Compound	Space group	Case	Theory	Remark	Result	measured
Pt3SiGe4	Pm, no. 6	-	DFT (PBEsol)	-	DOS within ~0.2 eV of EF 0.312 states/eV per atom; arithmetic mean of the Voigt and Reuss shear moduli 39.85 GPa; Young's modulus E in the Hill approximation 108.5 GPa; Poisson's ratio (Hill) 0.361; polycrystalline P-wave velocity 4.142 km/s; transverse elastic wave velocity in the polycrystal 1.931 km/s	-
Nb2VSiGe5	C2, no. 5	-	r2SCAN meta-GGA	-	DOS within ~0.2 eV of EF 0.428 states/eV per atom; arithmetic mean of the Voigt and Reuss shear moduli 119.9 GPa; Young's modulus E in the Hill approximation 286.3 GPa; Poisson's ratio (Hill) 0.194; polycrystalline P-wave velocity 6.470 km/s; transverse elastic wave velocity in the polycrystal 3.985 km/s	-
cobalt distannide	I4/mcm, no. 140	+1.6% biaxial strain parallel to (100), zero out-of-plane strain	WC	-	DOS within ~0.2 eV of EF 0.558 states/eV per atom	-
V-Mo-Sn compound VMo4Sn	Cmmm, no. 65	-	DFT (PBEsol)	-	DOS within ~0.2 eV of EF 1.010 states/eV per atom	-
B2 TiRu	-	+1.5% [111] uniaxial strain	DFT-LDA	-	DOS within ~0.2 eV of EF 0.262 states/eV per atom; mean carrier speed at the Fermi energy 7.086 10⁵ m/s; energy relative to the unstrained structure 2.289 meV/atom; σ_uniaxial (tensile > 0) 3.659 GPa	-
Sc-Ru-Cu-Sn compound ScRuCuSn	F-43m, no. 216	cell parameters taken from ScCoCuSn	r2SCAN meta-GGA	-	DOS within ~0.2 eV of EF 0.610 states/eV per atom; mean carrier speed at the Fermi energy 4.628 10⁵ m/s; arithmetic mean of the Voigt and Reuss shear moduli 51.28 GPa; Young's modulus E in the Hill approximation 141.3 GPa; elastic stiffness constant C11 223.6 GPa; elastic stiffness constant C12 177.6 GPa	-
Mn-Fe-Pt compound Mn2Fe3Pt3	R-3m, no. 166	-	vdW-DF2	not the ground state	DOS within ~0.2 eV of EF 1.343 states/eV per atom; spin polarization near EF -3.53 %; max. atomic spin moment ms 2.984 Bohr magnetons	-
Ta-Ir-Ni compound TaIrNi2	P4/mmm, no. 123	cell parameters taken from TaCoNi2	DFT (PBEsol)	-	DOS within ~0.2 eV of EF 0.245 states/eV per atom; mean carrier speed at the Fermi energy 3.254 10⁵ m/s; arithmetic mean of the Voigt and Reuss shear moduli 181.1 GPa; Young's modulus E in the Hill approximation 474.7 GPa; elastic stiffness constant C11 612.1 GPa; elastic stiffness constant C12 413.4 GPa	-
Ag2CeN2 (silver cerium nitride)	P-3m1, no. 164	-	r2SCAN-L	-	DOS within ~0.2 eV of EF 0.177 states/eV per atom	-
WV3P4	Pm	-	HSE06 hybrid DFT	-	DOS within ~0.2 eV of EF 0.365 states/eV per atom	-
MnFe2Co4Pt2	P3m1	-1% biaxial strain in the (0001) plane	DFT (PBEsol)	-	DOS within ~0.2 eV of EF 1.312 states/eV per atom; spin polarization near EF -35.29 %; max. atomic spin moment ms 2.659 Bohr magnetons; energy relative to the unstrained structure -1.300 meV/atom; mean in-plane stress σ∥ (positive = tensile) 1.249 GPa	-
Os8Al	I4/mmm	on the lattice of Fe8Al	r2SCAN meta-GGA	-	DOS within ~0.2 eV of EF 0.928 states/eV per atom	-
Zr4MoN4 (zirconium molybdenum nitride)	I4/m, no. 87	-	r2SCAN+rVV10	-	DOS within ~0.2 eV of EF 0.205 states/eV per atom	-
La-Pd-Cu-Ga compound La2Pd3CuGa4	P-4m2, no. 115	-	MVS	doubtful	DOS within ~0.2 eV of EF 0.605 states/eV per atom	-
Cr6SnP	Pm-3	-	r2SCAN meta-GGA	doubtful	DOS within ~0.2 eV of EF 0.832 states/eV per atom; arithmetic mean of the Voigt and Reuss shear moduli 99.84 GPa; Young's modulus E in the Hill approximation 256.5 GPa; elastic stiffness constant C11 342.2 GPa; Poisson's ratio (Hill) 0.285; polycrystalline P-wave velocity 6.534 km/s	-
Ta2Ir5Co	Amm2	+0.5% biaxial strain in the (001) plane	r2SCAN-L	-	DOS within ~0.2 eV of EF 0.483 states/eV per atom	-
Au3B2 (gold boride)	Imma, no. 74	-	DFT (PBEsol)	-	DOS within ~0.2 eV of EF 0.336 states/eV per atom	-
Ti-Cu compound Ti3Cu4	I4/mmm, no. 139	biaxially strained by +1.2% in the (001) plane	DFT (PBEsol)	-	DOS within ~0.2 eV of EF 0.531 states/eV per atom; spin polarization near EF 3.04 %; max. atomic spin moment ms 0.236 Bohr magnetons; energy relative to the unstrained structure 2.189 meV/atom	unstrained Ti3Cu4 (I4/mmm): ordered moment = 0.17 μB (single crystal, for Ti, 5 K, single-crystal neutron diffraction)
Ag-Al compound Ag3Al5	Cm, no. 8	biaxially strained by +2% in the (001) plane	DFT (PBEsol)	-	DOS within ~0.2 eV of EF 0.287 states/eV per atom; energy relative to the unstrained structure 6.189 meV/atom; mean in-plane stress σ∥ (positive = tensile) 2.677 GPa	-
V2CoNiSi2 (vanadium cobalt nickel silicide)	P-4m2, no. 115	biaxially strained by +1% in the (001) plane	mBEEF	-	DOS within ~0.2 eV of EF 0.496 states/eV per atom; max. atomic spin moment ms 0.659 Bohr magnetons	-
Hf4MgC2As	P-6m2, no. 187	-	TASK	-	DOS within ~0.2 eV of EF 0.446 states/eV per atom	-
In3AlN2As2	Cm, no. 8	-	r2SCAN-L	-	DOS within ~0.2 eV of EF 0.130 states/eV per atom	-
Sc-Al compound Sc5Al3	P4/mmm, no. 123	-	DFT (PBEsol)	-	DOS within ~0.2 eV of EF 0.825 states/eV per atom	-
Sc4InGaC2 (scandium indium gallium carbide)	R-3m, no. 166	-	vdW-DF3-opt2	-	DOS within ~0.2 eV of EF 0.529 states/eV per atom	-